Calculated properties

| crystal | symmetry | functional | result | experiment |
|---|---|---|---|---|
| CoF3 | I4/mcm | r2SCAN+U | largest sphere-integrated spin magnetic moment 3.09 μB; energy of the lowest competing magnetic order relative to the lowest altermagnetic order -32 meV per magnetic atom | CoF3 (R-3c): ordered moment 4.4 μB (for Co, 4.2 K) |
| CrReO4 | C2/m | r2SCAN+U | largest sphere-integrated spin magnetic moment 2.34 μB | ordered moment 1.91 μB (for Cr, 2 K, neutron powder diffraction) |
| BaFe4O7 | P63/m | r2SCAN+U | largest sphere-integrated spin magnetic moment 3.95 μB; mean spin-splitting energy over the uppermost 1 eV of the occupied bands 0.008 eV; average spin splitting in the lowest 1 eV of unoccupied states 0.004 eV; energy of the lowest competing magnetic order relative to the lowest altermagnetic order 47 meV per magnetic atom | - |
| La3NiSiS7 | P1 | r2SCAN | largest sphere-integrated spin magnetic moment 1.01 μB | - |
| TlCuSbBr6 | C2 | r2SCAN+U+rVV10 | largest sphere-integrated spin magnetic moment 0.46 μB | - |
| L12 MnZn3 | Pm-3m | r2SCAN | largest sphere-integrated spin magnetic moment 3.56 μB | MnZn3 (α): ordered moment 2.5 μB (for Mn, neutron diffraction) |
| TiMnRh4Zn2 | P4/mmm | r2SCAN | largest sphere-integrated spin magnetic moment 3.82 μB | - |
| CuRh2O6 | P42/mnm | r2SCAN+U | largest sphere-integrated spin magnetic moment 0.89 μB; energy of the lowest competing magnetic order relative to the lowest altermagnetic order -14 meV per magnetic atom | - |
| C12H8Cl2FeN4 | P21/c | r2SCAN+rVV10 | largest sphere-integrated spin magnetic moment 3.47 μB; energy of the lowest competing magnetic order relative to the lowest altermagnetic order -13 meV per magnetic atom | - |
| CuMnAu2O6 | C2/c | r2SCAN+U | largest sphere-integrated spin magnetic moment 2.76 μB | - |
| Ba3IrN3 | P63/m | r2SCAN | largest sphere-integrated spin magnetic moment 0.18 μB | - |
| Tl3PaPu2Te6 | C2/m | r2SCAN+rVV10 | largest sphere-integrated spin magnetic moment 5.22 μB | - |
| MgFe2Al10 | Cmcm | r2SCAN | largest sphere-integrated spin magnetic moment 1.16 μB; energy of the lowest competing magnetic order relative to the lowest altermagnetic order -8.9 meV per magnetic atom | - |
| Ru2CrSi | P4/mmm | r2SCAN | largest sphere-integrated spin magnetic moment 2.49 μB | - |
| Ca2Co2Ge2N | C2/m | r2SCAN | largest sphere-integrated spin magnetic moment 1.10 μB | - |
| Sc3Ti4 | P63/m | r2SCAN | largest sphere-integrated spin magnetic moment 1.18 μB | - |